Calculated properties

When Sr2CuGaO3S (P4/nmm) is measured, the band gap is 2.43 eV (powder, diffuse reflectance). tetragonal Sr₂CuGaO₃S (P4/nmm, #129) was studied in DD-r2SCANH with spin-orbit coupling, where its calculated band-gap energy equals 2.70 eV.

Ruddlesden-Popper Ba₂ZrO₄ was studied in an optimally tuned hybrid with spin-orbit coupling, where its calculated band-gap energy equals 5.23 eV.

Within DFT-HSE06, Ba3Ta4O12 (P4/mmm) is found to have a calculated band-gap energy of 0.00 eV.

Within DFT-HSE06, orthorhombic Cd₂ZnTe₂S (Cmc2₁, #36) is found to have a calculated band-gap energy of 1.94 eV.

Within DFT-HSE06, triclinic Ca₁₆Mg₇FeBi₁₆ (P1, #1) is found to have a calculated band-gap energy of 0.97 eV.

Within B3LYP, Cu8MnAl7O16 (C2/m) is found to have a calculated band-gap energy of 2.50 eV.

Within DD-r2SCANH with spin-orbit coupling, cubic K₃BiTe₃ (P2₁3, #198) is found to have a calculated band-gap energy of 2.16 eV.

monoclinic Sr₃Ga₂P₄ (C2/c, #15) was studied in DFT-HSE06, where its calculated band-gap energy equals 1.77 eV.

Within HSE06+D3, NaLaMgTeO6 (P21/m) is found to have a calculated band-gap energy of 5.13 eV.

Within DFT-HSE06, rhombohedral Ac₂Ga₂Te (R3̄m, #166) is found to have a calculated band-gap energy of 0.00 eV.

tetragonal ordered CdTe₀.₅Se₀.₅ (I4̄2d, #122) was studied in DFT-HSE06, where its calculated band-gap energy equals 1.41 eV.

rhombohedral cadmium aluminum oxide (CdAl₂O₄) (R3̄, #148) was studied in DFT-HSE06, where its calculated band-gap energy equals 4.49 eV.

Within DFT-HSE06, CaOs2P2 (I4/mmm) is found to have a calculated band-gap energy of 0.00 eV.

Within B3LYP, PrY3In4(AsO4)8 (I-42m) (remark: 4f levels left out) is found to have a calculated band-gap energy of 4.40 eV.

In experiments on YCu3S3 (trigonal, P-3), the band gap is 1.78 eV (conductivity). Within DFT-HSE06, rhombohedral YCu₃S₃ (R3̄, #148) is found to have a calculated band-gap energy of 2.21 eV.

Tm2InTe (P4/mmm) was studied in DFT-HSE06 (remark: 4f levels left out), where its calculated band-gap energy equals 0.00 eV.